First-principles data

Within DFT-LDA, cubic KTaO3 (potassium tantalate) (space group No. 221) is found to have a heat of formation of -3.17 eV atom⁻¹. Experimentally, KTaO3 (Pm-3m) has a formation enthalpy of -1408 kJ/mol, or -2.919 eV/atom (perovskite, powder, calorimetry).

Within r2SCAN meta-GGA, rhombohedral TiWNbC2 (space group No. 160) is found to have a heat of formation of -0.60 eV atom⁻¹.

Within DFT (PBEsol), rhombohedral Ga2O3 (gallium oxide) (space group No. 148) is found to have a heat of formation of -1.89 eV atom⁻¹. As measured, Ga2O3 (monoclinic, C2/m) has a formation enthalpy of -1089.1 kJ/mol (298 K).

Within DFT (PBEsol), orthorhombic Fe2MnPt3Ni2 (space group No. 47) is found to have a heat of formation of -0.15 eV atom⁻¹.

rhombohedral Sc8AlBN10 (space group No. 166) was studied in PET-OMAD-S (machine-learned potential), where its heat of formation equals -1.64 eV atom⁻¹.

tetragonal ordered AlSb0.25As0.5P0.25 (space group No. 111) was studied in DFT (PBE), where its heat of formation equals -0.40 eV atom⁻¹.

monoclinic ordered GaAs0.8Sb0.2 (space group No. 8) was studied in PBE+D3, where its heat of formation equals -0.32 eV atom⁻¹.

WSeTe (space group P63mc) was studied in rev-vdW-DF2, where its heat of formation equals -0.28 eV atom⁻¹.

Within DFT (PBE), zincblende gallium phosphide (space group No. 216) is found to have a heat of formation of -0.43 eV atom⁻¹. Experimentally, it has a formation enthalpy of -24.9 kcal/mol, or -0.54 eV/atom (sphalerite, 298 K, from cell with black phosphorus, emf).

Within PET-OMAD-S (machine-learned potential), trigonal Cd6S3Te2Se (space group No. 157) is found to have a heat of formation of -0.50 eV atom⁻¹.

CdAs (space group F-43m) was studied in PET-MAD-S 1.6 (machine-learned potential), where its heat of formation equals 0.15 eV atom⁻¹.

orthorhombic AgAlOSe (space group No. 25) was studied in DFT-LDA (remark: doubtful: it includes the strain energy of another functional's geometry), where its heat of formation equals -0.84 eV atom⁻¹.

Zn7S4Se3 (space group R3m) (R3m order with 43% unlike pairs) was studied in PET-OMat-S+D3(BJ) (machine-learned potential), where its heat of formation equals -0.77 eV atom⁻¹.

Within r2SCAN meta-GGA, BaCuTeF (space group P4/nmm) (remark: doubtful: it includes the strain energy of another functional's geometry) is found to have a heat of formation of -2.12 eV atom⁻¹.

Within PBE+D2, cubic strontium chloride is found to have a heat of formation of -2.63 eV atom⁻¹. Experiment gives it a formation enthalpy of -828.9 kJ/mol (cubic, 298 K).

In4PAs3 (space group Amm2) was studied in r2SCAN meta-GGA, where its heat of formation equals -0.38 eV atom⁻¹.